Simulation summary

| Crystal | Symmetry | System | Theory | Remark | Result | lab value |
|---|---|---|---|---|---|---|
| FeCo₂(001) surface | I4/mmm | 21.3 Å slab | PBEsol | - | surface energy per unit area 3.1 J/m2 | - |
| cubic Laves phase HfW₂ | - | neutral W monovacancy, periodic cell with 24 atoms | PBEsol | - | average outward movement of the atoms coordinating the defect site -0.093 Å; maximum host-atom displacement 0.095 Å | - |
| B₃BiAsSb(112̄0) surface | P3m1 | 7.3 Å slab | HSE06 | - | E_vac − E_VBM 5.0 eV | - |
| SnPtS3Se | Pm | sheet, 2 layers | PBE+D3(BJ) | doubtful | E_vac − E_VBM 6.1 eV | - |
| manganese(II) molybdate (MnMoO₄) | P2/c | neutral Mo monovacancy, periodic cell with 24 atoms | r²SCAN | not the ground state | theoretical HOMO-LUMO gap 0.000 eV | - |
| SnSiC₂(110) surface | I4̄2d | 8.4 Å slab | PET-OMat-S (machine-learned potential) | - | surface energy per unit area 2.2 J/m2 | - |
| antimony selenide iodide (SbSeI) | Pnma | Te substitutional on I, x_Te = 12.5% | HSE06 | - | theoretical widest gap in the density of states around EF 0.858 eV; theoretical HOMO-LUMO gap 0.549 eV; total spin moment ms of the cell 1 Bohr magnetons; largest single-site spin moment (m_max) 0.426 Bohr magnetons | undoped SbSeI (Pnma): band gap 1.7 eV (powder, diffuse reflectance) |
| Be2CdZnTe4 | Cm | - | PET-OMat-S (machine-learned potential) | - | average volume per atom 27 Å³ per atom | - |
| Zr₂TaC₃(001) surface | I4/mmm | 13.8 Å slab | PET-OMat-S (machine-learned potential) | - | surface energy per unit area 1.4 J/m2 | - |
| Sn₂Pt₂S₇Se | Cm | isolated sheet, 2L | LAK | doubtful | E_vac − E_VBM 6.7 eV | - |
| Na2Bi2SeS3 | Imm2 | - | SevenNet-l3i5 (machine-learned potential) | - | highest Gamma-point phonon wavenumber of the calculated cell 199.5 cm⁻¹ | - |
| I-Cu2WS4 | I-42m | sheet, 3 layers | PET-OMAD-S+D3(BJ) (machine-learned potential) | - | cleavage energy 0.6 J/m2 | - |
| MnFe(101) surface | P4/mmm | 9.9 Å slab | MEAM (force field) | - | surface energy per unit area 1.7 J/m2 | - |
| Hf₃ZrCN₃(112̄0) surface | R3m | 8.1 Å slab | r²SCAN | - | D(E) averaged from about 0.2 eV below to about 0.2 eV above EF 0.440 states/eV per atom | - |
| dinickel boride (Ni₂B) | I4/mcm | P substitutional on B, sublattice concentration 1/8 | PBE | - | D(E) averaged from about 0.4 eV below to about 0.4 eV above EF 0.569 states/eV per atom | - |
| alpha-trisilicon tetranitride | - | neutral Si monovacancy (site 2 of 2), periodic cell with 28 atoms | PBEsol | - | total spin moment ms of the cell 3.999 Bohr magnetons | - |
| Zr₂TiNbN₄ | C2/m | - | PBE | - | E_f -1.6 eV atom⁻¹ | - |
| Ca₄ZnO₅(110) surface | I4/m | 5.3 Å slab | rigid-ion Morse (force field) | - | surface energy per unit area 1.3 J/m2 | - |
| NiPtCd₂Al₈ | P2/m | - | LDA | - | D(E) averaged from about 0.4 eV below to about 0.4 eV above EF 0.314 states/eV per atom | - |
| CoNi₂Al₃ | P3̄m1 | neutral Ni monovacancy, 36-atom supercell, referenced to the pure elements | PET-OMat-S (machine-learned potential) | - | E_form 1.1 eV | - |
| Pt₂SeTe₃(010) surface | Cm | 4.0 Å slab | r²SCAN | - | electron work function 4.3 eV | - |
| α-lead(II) orthovanadate | - | In substitutional on Pb (8-fold site), sublattice concentration 1/6 | PBEsol | - | lattice parameter a 9.333 Å; b lattice parameter 6.117 Å; length of lattice vector c 7.359 Å; average distance from the impurity site to the 8 nearest atoms 2.564 Å; ΔV_atom/V_atom -2.360 % | - |
| europium monoselenide (EuSe) | Fm3̄m | - | PBEsol | - | magnetization M 3.5 μB per atom | saturation moment per atom 3.35 μB (0 K) |
| GeSiO₄(100) surface | Pmn2₁ | 4.2 Å slab | PBEsol | - | E_vac − E_VBM 7.3 eV | - |